Task: estimate the SG4 result for BaAs in P-6m2 (remark: without LO-TO splitting).
Answer: highest optical phonon frequency at Γ 192 cm-1

Experimentally, Li3VO4 (Pmn21) has a volume of 10.65 Å³/atom (diffraction).
Task: estimate the PBEsol result for trilithium vanadate in C2/m.
Answer: volume 8.2 Å³ per atom

Q: What does GW (G0W0@r2SCAN) give for Sb4Te4I3Cl in Cm?
A: The calculated band-gap energy is 1.18 eV.

Task: estimate the PBEsol result for Bi2Se5 in Fdd2.
Answer: ρ_calc 5.643 g/cc, mean distance to the closest neighbouring atom 2.586 Å, a-axis length 15.63 Å, unit-cell parameter b 30.32 Å, c lattice constant 4.038 Å and average nearest-neighbor distance at the 3-coordinate Bi site 2.799 Å